compound & space group & system & experiment & functional & remark & result \\
\hline
Cr2Rh2C & R-3m & - & - & AM05 & - & D(E) averaged from about 0.2 eV below to about 0.2 eV above EF 0.898 states/eV per atom \\
Ge2H6O2S & Cmcm & - & - & HSE06+BSE & - & exciton binding energy (lowest direct state) 1.174 eV; lowest dipole-allowed exciton energy 3.171 eV; 589 nm refractive index with excitonic contributions included 1.963 \\
TaNbWMo & P4222 & - & - & TM & doubtful: it includes the strain energy of another functional's geometry & energy relative to the ordered F-43m structure -1.552 meV atom⁻¹ \\
Ca2AgSbS4 & Cmmm & - & - & HSE06 & - & calculated bandgap energy 0.90 eV \\
NbW2Pt2Al4 & C222 & - & - & PBEsol & - & lowest optical phonon frequency at Γ (imaginary shown as negative) -61.33 cm⁻¹ \\
Pb4Sn3S6Se & Cm & - & - & PET-OMAD-S (machine-learned potential) & - & Hill-averaged shear modulus GH 24.41 GPa; polycrystalline Young's modulus (Hill) 63.12 GPa; Poisson's ratio from the Hill-averaged bulk and shear moduli 0.293; polycrystalline P-wave velocity 3.488 km s⁻¹; transverse elastic wave velocity in the polycrystal 1.887 km s⁻¹; Debye temperature from elastic wave velocities 213.9 K \\
Co5Ga6 & Immm & - & - & r2SCAN & - & cell length a 4.016 angstrom; b-axis lattice constant 5.576 angstrom; cell parameter along the c axis 12.04 angstrom; density 8.787 g/cc; mean nearest-neighbor separation 2.431 angstrom; shortest Ga nearest-neighbour distance 2.420 angstrom \\
Ca3ScPt4 & P4/mmm & - & - & r2SCAN & - & formation energy per atom -1.04 eV atom⁻¹ \\
Gd3Pt2AuIn3 & P-62m & - & - & SevenNet-l3i5 (machine-learned potential) & - & lowest optical phonon frequency at Γ (imaginary shown as negative) 54.70 cm⁻¹ \\
KAlTe2 & Cccm & - & - & HSE06 & - & calculated direct band gap 2.660 eV; energy relative to the C2/c phase 35.30 meV atom⁻¹ \\
ZrPtSSe3 & Cm & - & - & rev-vdW-DF2 & - & formation energy per atom -0.88 eV atom⁻¹ \\
Ba4CuAgSb2O8 & I4/mmm & - & - & PBEsol+DMFT & - & largest screened d-shell local moment in the paramagnetic phase 0.010 Bohr magnetons; maximum short-time (τ = 0) d-shell moment 0.357 Bohr magnetons; quasiparticle mass enhancement 1.000 \\
WMoS3Se & - & two-dimensional crystal, in-plane uniaxial ε = +1%, ⊥ shortest lattice translation & - & r2SCAN & without LO-TO splitting & highest-frequency Γ mode without LO–TO splitting 441 cm⁻¹ \\
Sr3MoO6 & P21/c & external pressure of 2 GPa & - & HSE06 & - & calculated bandgap energy 3.71 eV \\
SnGe3Se3Te & Amm2 & -1% biaxial strain parallel to (100) & - & PBEsol & - & E_strained − E_unstrained 1.656 meV atom⁻¹; average in-plane normal stress (+ tensile, − compressive) -1.051 GPa \\
antifluorite Mg2Ge & Fm-3m & - & shear modulus 46.9 GPa (single crystal, isotropic average of measured single-crystal elastic constants), C11 118 GPa (single crystal, 298 K, adiabatic), C12 23 GPa (sound velocities), C44 46.5 GPa & LDA & - & Hill-averaged shear modulus GH 45.31 GPa; polycrystalline Young's modulus (Hill) 107.2 GPa; C11 117.9 GPa; C12 25.57 GPa; C44 44.76 GPa; Poisson's ratio from the Hill-averaged bulk and shear moduli 0.183 \\
PdNi5Te6Se2 & R3m & biaxially strained by +2% in the (0001) plane, cell otherwise fixed & - & r2SCAN & - & mean nearest-neighbor separation 2.498 angstrom; shortest Ni nearest-neighbour distance 2.368 angstrom; maximum distance from Ni to its first-shell neighbors 2.619 angstrom \\
AuGe4 & Ccce & -1.2% biaxial strain parallel to (010) & - & optB88-vdW & - & D(E) averaged from about 0.2 eV below to about 0.2 eV above EF 0.414 states/eV per atom \\
Ga5Al3Se7S & P3m1 & - & - & N12 & doubtful: it includes the strain energy of another functional's geometry & formation energy per atom -0.56 eV atom⁻¹ \\
MnCo7 & P-6m2 & - & - & MS-PBEl & - & magnetization M 1.80 μ_B/atom \\
WV4 & I4/m & +1% biaxial strain parallel to (001) & - & PBEsol & - & volume per atom 13.7 Å3/atom \\
ordered Sr0.8Ca0.2Te & R-3m & - & - & SevenNet-l3i5 (machine-learned potential) & - & Hill-averaged shear modulus GH 15.80 GPa; polycrystalline Young's modulus (Hill) 40.84 GPa; C11 52.96 GPa; C12 20.94 GPa; C13 25.00 GPa; C33 47.71 GPa \\
RbNaBa2P2 & P-4m2 & - & - & AM05 & - & directional harmonic mean hole mass ⟨1/mh*⟩⁻¹ 1.178 m0; Hill-averaged shear modulus GH 10.30 GPa; polycrystalline Young's modulus (Hill) 27.28 GPa; C11 40.66 GPa; C12 24.27 GPa \\
Ge2Te & Cmcm & - & - & rVV10 & - & volume per atom 29.4 Å3/atom \\
Ta5Ru & Cmmm & +4.5% [010]/[100] shear strain & - & r2SCAN & - & mean nearest-neighbor separation 2.721 angstrom; shortest Ta nearest-neighbour distance 2.708 angstrom; maximum distance from Ta to its first-shell neighbors 3.331 angstrom \\
InAl3AsPSb2 & I212121 & - & - & MACE-MPA-0 (machine-learned potential) & - & lowest optical phonon frequency at Γ (imaginary shown as negative) 58.50 cm⁻¹ \\
Sr2Pd4As3Pb & P-4m2 & -2.25% biaxial strain in the (110) plane & - & r2SCAN & doubtful & E_strained − E_unstrained 7.430 meV atom⁻¹ \\
MgIr2Ga2 & P4/mbm & external pressure of 6 GPa & - & SCAN & - & D(E) averaged from about 0.2 eV below to about 0.2 eV above EF 0.230 states/eV per atom \\
TiMoNiAl5 & Pmm2 & - & - & PBEsol & - & formation energy per atom -0.35 eV atom⁻¹ \\
ScBiS3 & P-1 & P-1 ordering, 58% unlike pairs & - & PBEsol & - & volume per atom 24.1 Å3/atom \\
Sr3Mg4Y & P4/mmm & - & - & SevenNet-l3i5 (machine-learned potential) & - & Hill-averaged shear modulus GH 10.42 GPa; polycrystalline Young's modulus (Hill) 27.54 GPa; C11 33.68 GPa; C12 23.01 GPa; C13 21.84 GPa; C33 30.57 GPa \\
ordered HgS0.25Se0.75 & Pmm2 & - & - & r2SCAN & - & cell length a 4.324 angstrom; b-axis lattice constant 8.660 angstrom; cell parameter along the c axis 6.118 angstrom; density 7.765 g/cc; mean nearest-neighbor separation 2.623 angstrom \\